DFT results

| crystal | symmetry | case | method | remark | result | expt. |
|---|---|---|---|---|---|---|
| Ta₂Br₅Cl₃ | Cm | - | PBE+D3(BJ) | - | atomic volume 27.4 Å^3/atom | - |
| WMoTe₄ | Pmn2₁ | isolated sheet, layer count 1 | PBE | - | density of states within about 0.2 eV of the Fermi energy 0.190 states/eV per atom | - |
| (11-20) TaNbC₂ surface | R-3m | thickness t = 6.3 Å | PBEsol | - | density of states within about 0.2 eV of the Fermi energy 0.442 states/eV per atom | - |
| CuAu-ordered Ga2AsSb | P-4m2 | Se substituting for Sb, 1 in 8 | r2SCAN | doubtful | substitution energy -0.07 eV | - |
| indium arsenide | - | thin (10-10)-oriented layer, approximately 8 Å thick, with N on the outermost As sites | HSE06@PBE | - | calculated energy band gap 0.58 eV | - |
| (10-11) hcp yttrium surface | - | thickness t = 8.2 Å | vdW-DF-C09 | - | electron work function 2.48 eV | Y (P63/mmc): work function = 3.1 eV (photoelectric measurement) |
| (001) Co₂GeSi surface | P2₁ | thickness t = 13.7 Å | PBE | - | electron work function 4.50 eV | - |
| SnSi₃C₂Ge₂ | P3m1 | gallium-on-tin substitution, 1-in-4 replacement | r2SCAN+SOC | doubtful: it includes the strain energy of another functional's geometry | substitution energy -1.02 eV | - |